formula  space group  system  theory  calculated smallest valence-to-conduction band gap at the same k-point [eV]  measured
YLuGa2O6  I-42m  -  PW91  3.821  -
KTaO3  Pm-3m  -1.5% uniaxial strain along [111]  GW (G0W0@PBE)  3.965  unstrained KTaO3 (Pm-3m): smallest direct gap 4.15 eV (295 K, spectroscopic ellipsometry)
Zr₃Si₃N₈  R-3m, #166  -  DFT-PBE  1.569  -
h-boron nitride  P6₃/mmc, #194  +2.25% shear deformation between [1-100] and [11-20]  PBE0@PBE  5.549  BN (hexagonal (layered), P63/mmc): smallest direct gap 6.42 eV (film, 300 K, photocurrent excitation spectroscopy)
ordered Mg₀.₂₅Cd₀.₇₅S  R3m, #160  under uniaxial strain of +2.4% in the [0001] direction  DFT-PBEsol  1.269  -
ordered SrHf₀.₅Zr₀.₅O₃  Fm-3m, #225  -  hybrid DFT (HSE06)  5.091  -
Cu4SnP10  R3m  -  hybrid DFT (HSE06)  1.572  -
cubic zirconium(IV) oxide  -  -  GW (G0W0@PBE)  5.176  ZrO2 (monoclinic, P21/c): smallest direct gap 5.3 eV (electron energy loss spectroscopy)
GeSnO4  Cmmm  -  rSCAN  1.644  -
InSc₂BN₄  Cm, #8  -  DFT-PBEsol  0.971  -
SnCdO₂  P4mm, #99  -  optB88-vdW  1.517  -
cubic Ba₂BiTaO₆  -  -  DFT-PBEsol  2.528  Ba2BiTaO6 (R-3): band gap 3.2 eV (film, 40 nm, optical absorption)
Na₅InSe₂S₂  P2₁, #4  under uniaxial strain of -0.5% in the [001] direction  PBE0@PBE  3.375  -
La3NbO7  Cmcm  -3.6% biaxial strain in the (001) plane  DFT (r2SCAN)  3.224  -
LaCuOSe  P4/nmm  -  GW (G0W0@PBE)  2.488  band gap 2.8 eV (ZrCuSiAs type)
rock-salt PbTe  Fm-3m  +2% biaxial strain in the (001) plane  PBE0  1.774  unstrained PbTe (rocksalt, Fm-3m): smallest direct gap 0.32 eV (300 K)
ordered In₀.₅Al₀.₅N  R3m, #160  under uniaxial strain of +1.6% in the [0001] direction  PBE0  2.029  In0.5Al0.5N (alloy, wurtzite, P63mc): optical gap 2.56 eV (film, sputtered on sapphire, degenerate n-type 10^20-10^21 cm-3, Burstein-Moss shifted)
WMo3Te8  Pmm2  -  r²SCAN+rVV10  0.904  -
SnSb₂S₂Te₂  -  atomically thin sheet, both in-plane lattice constants changed by +0.5%  r²SCAN+rVV10  0.514  -
Sn₃PO₄F₃  R3, #146  biaxial ε_∥ = +1%, (0001) plane  HSE06@PBE  5.051  Sn3PO4F3 (R3): optical gap 4.31 eV (at room temperature, by diffuse reflectance, on a powder)
CsCl-type caesium auride  -  +2.4% axial strain along [001] at fixed cross-section  DFT-PBEsol  1.775  -
Ge3Si5  Cmm2  at 6 GPa  hybrid DFT (HSE06)  0.870  -
Pb2ZrSnSe6  Cm  +1.5% shear strain between [100] and [010]  PBE0@PBE  2.271  -
ScAl₃O₆  P-3m1, #164  biaxial ε_∥ = -2%, (0001) plane  GW (G0W0@PBE)  6.845  -